DFT results

Formula & Symmetry & Case & Method & Remark & Result & experiment \\
\hline
ordered Sn$_{0.5}$Si$_{0.5}$O$_{2}$ & Pmmm & under 10 GPa pressure & r2SCAN meta-GGA & - & maximum first-shell Si–neighbour separation r$_{max}$ 1.956 angstrom; change in cell volume -3.686 % & - \\
ordered ZrS$_{1.25}$Se$_{0.75}$ & - & 2D slab & DFT-LDA & - & E$_{vac}$ − E$_{CBM}$ 5.51 eV & - \\
La1 Lu1 O6 Ti2 & I$\bar{4}$2m & lattice parameters set to LaLuAl$_{2}$O$_{6}$ values & HSE06 hybrid DFT & - & calculated band-gap energy 0.00 eV & - \\
Hf4Zr2CN5 & Cm & - & GGA-PBE & - & formation energy from the elements -1.75 eV per atom & - \\
Co1 Fe2 Ni2 & I4mm & uniaxial [001] strain of -2.4% & MEAM (force field) & - & strain energy E$_{s}$ 2.699 meV atom⁻¹; uniaxial stress σ (positive in tension) -3.085 GPa & - \\
HfPtS2Se2 & P3m1 & +1% uniaxial strain along [1-100] & r2SCAN+D3(BJ) & - & harmonic mean of the directional hole effective masses 1.348 m0; strain energy E$_{s}$ 0.932 meV atom⁻¹; uniaxial stress σ (positive in tension) 1.383 GPa & - \\
L12 Pt$_{3}$Sn & Pm$\bar{3}$m & - & MACE-MPA-0 (machine-learned potential) & without LO-TO splitting & highest-frequency Γ mode without LO–TO splitting 160 cm⁻¹ & - \\
cubic scandia & Ia$\bar{3}$ & - & HSEsol & - & calculated band-gap energy 5.65 eV & band gap 6.0 eV (approximate) \\
NaCl-type tin antimonide & - & uniaxial [001] strain of -0.5% & r2SCAN meta-GGA & without LO-TO splitting & highest-frequency Γ mode without LO–TO splitting 81 cm⁻¹ & - \\
Pd1 Ru1 Si6 Ti1 & P3m1 & - & MACE-MPA-0 (machine-learned potential) & without LO-TO splitting & highest-frequency Γ mode without LO–TO splitting 349 cm⁻¹ & - \\
cadmium aluminate & R3m & - & MACE-MPA-0 (machine-learned potential) & - & bulk modulus B 141 GPa & - \\
Sn5Cu3O8 & P4mm & -2.25% biaxial strain in the (001) plane, other dimensions held & GGA-PBEsol & - & near-Fermi-level density of states (DOS, window half-width ≈ 0.4 eV) 0.265 states/eV per atom & - \\
ordered Sc$_{0.8}$In$_{0.2}$N & I4/m & under biaxial strain of +1% in the (001) plane & HSE06 hybrid DFT & - & calculated band-gap energy 2.00 eV & - \\
Co1 Ge2 Ni3 Si2 & Pm & under biaxial strain of +3% in the (001) plane & GGA-PBEsol & - & lattice parameter a 5.451 angstrom; unit-cell edge length b 3.356 angstrom; c-axis length 5.554 angstrom; crystallographic density D$_{x}$ 7.133 g cm⁻³; nearest-neighbor distance averaged over all atoms 2.308 angstrom; distance from cobalt to the closest atom in its first coordination shell 2.245 angstrom & - \\
HfVN2 & Pmmn & - & r2SCAN meta-GGA & - & elastic Debye temperature θ$_{D}$ 591.1 K & - \\
ordered Ga$_{0.5}$Al$_{0.5}$BN$_{2}$ & P3m1 & - & GGA-PBEsol & - & harmonic mean of the directional hole effective masses 1.100 m0 & - \\
Sn2SeTe & Cm & -1.5% uniaxial strain along [001] & GGA-PBEsol & - & lattice parameter a 13.76 angstrom; unit-cell edge length b 6.134 angstrom; c-axis length 8.515 angstrom; crystallographic density D$_{x}$ 6.475 g cm⁻³; nearest-neighbor distance averaged over all atoms 2.986 angstrom; distance from tellurium to the closest atom in its first coordination shell 3.068 angstrom & - \\
SrPdCdCu & F-43m & - & SevenNet-0 (machine-learned potential) & - & elastic stiffness c11 77.57 GPa; elastic stiffness c12 53.16 GPa; elastic stiffness c44 -184.3 GPa & - \\
As2 Ga3 P1 & Cm & ordered variant in Imm2 & GGA-PBEsol & - & lattice parameter a 6.839 angstrom; unit-cell edge length b 11.84 angstrom; c-axis length 3.947 angstrom; crystallographic density D$_{x}$ 4.960 g cm⁻³; nearest-neighbor distance averaged over all atoms 2.388 angstrom & - \\
ordered In$_{0.5}$Ga$_{1.5}$O$_{3}$ & Cm & under biaxial strain of +4.5% in the (001) plane & HSE06@PBE & - & calculated direct gap E$_{g}$,dir 2.578 eV & In0.5Ga1.5O3 (alloy, monoclinic beta-Ga2O3 type (dominant), C2/m): band gap 4.55 eV (film) \\
Ga2In2AsSb3 & Pm & -3% biaxial strain in the (100) plane & GGA-PBEsol & - & calculated band-gap energy 0.00 eV & - \\
ordered Hg$_{0.5}$Zn$_{0.5}$S & P3m1 & uniaxial [0001] strain of -1.6% & Stillinger-Weber (force field) & - & strain energy E$_{s}$ 1.665 meV atom⁻¹; uniaxial stress σ (positive in tension) -1.508 GPa & - \\
Ga2SeS & - & sheet, +1% biaxial strain in its plane & HSE03 & - & calculated band-gap energy 2.88 eV & - \\
SrScCu10 & P6/mmm & +3% uniaxial strain along [0001] & GGA-PBE & - & near-Fermi-level density of states (DOS, window half-width ≈ 0.4 eV) 0.493 states/eV per atom; strain energy E$_{s}$ 5.827 meV atom⁻¹; uniaxial stress σ (positive in tension) 3.919 GPa & - \\
C2 Nb1 Si1 & P3m1 & +2% (0001) biaxial strain, out-of-plane dimension fixed & GGA-PBE & - & nearest-neighbor distance averaged over all atoms 1.990 angstrom; distance from carbon to the closest atom in its first coordination shell 1.921 angstrom; maximum first-shell C–neighbour separation r$_{max}$ 2.169 angstrom & - \\
Ge1 Nb1 Sb1 & P4/nmm & ε = +3% along [110], all other strain components zero & GGA-PBEsol & - & nearest-neighbor distance averaged over all atoms 2.741 angstrom; distance from germanium to the closest atom in its first coordination shell 2.615 angstrom; maximum first-shell Ge–neighbour separation r$_{max}$ 2.751 angstrom & - \\
Cl1 In1 Li1 P1 & P$\bar{6}$m2 & - & RPBE & - & near-Fermi-level density of states (DOS, window half-width ≈ 0.2 eV) 0.849 states/eV per atom; avg. Fermi velocity v$_{F}$ 2.220 10⁵ m/s & - \\
Al2 B1 N4 Sc1 & Pm & - & GGA-PBE & - & atomic volume 10.4 A^3/atom & - \\
zinc blende cadmium telluride & - & - & PBE+D3(BJ) & - & atomic volume 35.0 A^3/atom & volume 34.01 Å³/atom (diffraction) \\
Ge1 Hf1 O8 Si2 & P2 & - & SevenNet-l3i5 (machine-learned potential) & - & atomic volume 10.6 A^3/atom & - \\
cubic perovskite cesium tin bromide & - & uniaxial [110] strain of +1% & WC & - & electron effective mass 0.13 m0 & - \\
TaLiS2 & P63/mmc & - & GGA-PBEsol & - & atomic volume 18.3 A^3/atom & - \\